Calculated properties

Task: estimate the PET-OMat-S (machine-learned potential) result for In5B2PSb6 (R3m).
Answer: lowest zone-center optical phonon frequency (negative if imaginary) 18.39 1/cm

Task: estimate the r²SCAN+rVV10 result for CoC2N2S2 (C2/m) (at p = 0.5 GPa).
Answer: net magnetic moment μ 0.4 Bohr magnetons per atom

Task: estimate the HSE06 result for ZrVGa (P4/nmm) (cell parameters taken from ZrVSi).
Answer: lowest zone-center optical phonon frequency (negative if imaginary) 116.6 1/cm

Task: estimate the MACE-MPA-0 (machine-learned potential) result for RbAgS (P-6m2).
Answer: VRH shear modulus G 16.89 GPa, Hill-averaged Young's modulus 43.11 GPa, elastic modulus C11 75.41 GPa, elastic modulus C12 38.20 GPa, elastic modulus C13 13.01 GPa and elastic modulus C33 38.16 GPa

Task: estimate the N12 result for Sc6AlN7 (I4/mmm).
Answer: formation energy per atom -1.6 eV/atom

Q: What does WC give for HfTa2C2 (Immm)?
A: The formation energy per atom is -0.7 eV/atom.

Experiment gives unstrained Ti (hcp, P63/mmc) an electron–phonon coupling constant of 0.38.
Task: estimate the r2SCAN result for hcp Ti (uniaxially strained by -0.8% along [1-100]).
Answer: λep 0.602 and electronic mean free path at T = 300 K 2.812 nm

Task: estimate the PET-OMAD-S (machine-learned potential) result for Li2HgSnTe4 (I-42m).
Answer: formation energy per atom -0.4 eV/atom

Task: estimate the r2SCAN result for vacancy-ordered double perovskite Cs2HfBr6 (Fm-3m starting geometry).
Answer: static dielectric constant 6

Q: What does r²SCAN+D3(BJ) give for HfTi2In3 (P-3m1)?
A: The V/N is 20 Å³ per atom.

Task: estimate the vdW-DF2 result for PtCuAl2 (I4/mmm) (remark: without LO-TO splitting).
Answer: ω_max(Γ) 250 1/cm

Task: estimate the r²SCAN+SOC result for CsYTlInI6 (R3).
Answer: direction-averaged hole mass mh (harmonic mean) 0.888 m_e and enthalpy of mixing ΔH_mix from the R3 end members CsYTl2I6 and CsYIn2I6 -1.008 meV atom⁻¹

Q: What does r2SCAN give for TaRhCu4 (F-43m)?
A: The electron-phonon resistivity at 300 K is 23 μΩ cm.

Q: What does r2SCAN give for Sc2PdAg (Fm-3m)?
A: The lattice parameter along the a axis is 6.713 angstrom, the mass density is 6.678 g/cm3 and the average nearest-neighbour interatomic distance is 2.907 angstrom.

Task: estimate the PET-OMAD-S (machine-learned potential) result for Cs2MgPbSe4 (I-42m).
Answer: lowest zone-center optical phonon frequency (negative if imaginary) 49.51 1/cm

Q: What does r2SCAN give for Zn2GaAl3O8 (R-3m) ((0001) in-plane biaxial strain of -1.2%)?
A: The energy difference ΔE with respect to the unstrained lattice is 3.831 meV atom⁻¹ and the avg. in-plane stress (+ = tension) is -5.386 GPa.

Task: estimate the HSE06 result for CsCu2BiCl6 (R-3) (-2% uniaxial strain along [0001]).
Answer: computed minimum direct band gap 3.525 eV

Q: What does rev-vdW-DF2 give for ScVO2Cl2 (Pmm2)?
A: The density of states N(E) averaged over approximately EF ± 0.4 eV is 0.427 states/eV per atom, the spin polarisation in the vicinity of the Fermi level is 99.99 % and the highest spin moment of any atom is 1.857 μ_B.

Task: estimate the HSE06 result for SrBeSi2As4 (I-4).
Answer: computed minimum direct band gap 0.608 eV

Task: estimate the r2SCAN result for Mg3Te2S (Cc) (at p = 1 GPa).
Answer: V/N 29 Å³ per atom

Task: estimate the PBEsol result for LaCd (Cmcm).
Answer: ν (Hill average) 0.314, speed of sound (longitudinal, polycrystalline) 2.882 km s⁻¹, polycrystalline transverse sound velocity 1.501 km s⁻¹ and Debye temperature from elastic wave velocities 164.3 K

In the lab, CdO (Fm-3m) shows a volume of 12.94 Å³/atom (diffraction).
Q: What does PBEsol give for CdO (P3m1)?
A: The V/N is 16 Å³ per atom.

Q: What does r2SCAN give for NiCuAl (Imma) (remark: without LO-TO splitting)?
A: The ω_max(Γ) is 571 1/cm.

Q: What does r2SCAN give for In2Al2N3P (Cm) (uniaxially strained by +0.5% along [001])?
A: The lowest zone-center optical phonon frequency (negative if imaginary) is 90.94 1/cm.

Q: What does r2SCAN give for CsAgSiF6 (P312)?
A: The V/N is 19 Å³ per atom.

Task: estimate the PBEsol result for Ba2WO5 (Pnma) (+2% uniaxial strain along [001]).
Answer: lowest zone-center optical phonon frequency (negative if imaginary) 44.91 1/cm, average ε∞ 4.629 and orientationally averaged refractive index in the long-wavelength limit 2.151

Q: What does MACE-MPA-0 (machine-learned potential) give for Ti2CN4 (P-3m1)?
A: The V/N is 11 Å³ per atom.

Task: estimate the SevenNet-0 (machine-learned potential) result for LaIr2B2N (I4/mmm) (uniaxially strained by +1.6% along [001]) (remark: without LO-TO splitting).
Answer: ω_max(Γ) 714 1/cm

Q: What does r2SCAN give for Mg3HgTe4 (P-43m) (+3% uniaxial strain along [001]) (remark: without LO-TO splitting)?
A: The ω_max(Γ) is 269 1/cm.

Task: estimate the r2SCAN result for Ge3Si2C (I-4m2) (at p = 10 GPa).
Answer: density of states N(E) averaged over approximately EF ± 0.2 eV 0.024 states/eV per atom

Q: What does PET-OMat-S (machine-learned potential) give for Ca2Au2Ga (C2/m)?
A: The V/N is 24 Å³ per atom.

Q: What does HSE06 give for MgVPd2 (P4/mmm)?
A: The lowest zone-center optical phonon frequency (negative if imaginary) is 100.3 1/cm.